Compound; Space group; Case; Functional; Result; experimental value
polar orthorhombic zirconium oxide; -; +1% biaxial strain in the (100) plane; PET-OMat-S (machine-learned potential); volume per atom 11.8 Å³/atom; unstrained ZrO2 (Pca21): volume 11.28 Å³/atom (diffraction)
GeSi2; Cm, #8; -2% uniaxial strain along [100]; GFN1-xTB (tight binding); volume per atom 22.6 Å³/atom; -
SnO2; Pbcn; on the lattice of TiO2; DFT (PBE); minimum optical phonon frequency ω_min at the Γ point (imaginary modes negative) 65.24 cm^-1; -
ordered NbS0.75Se1.25; P3m1, #156; +3% biaxial strain in the (0001) plane; PBE+D3(BJ); ε_zz (z normal to the (0001) plane) -1.335 %; -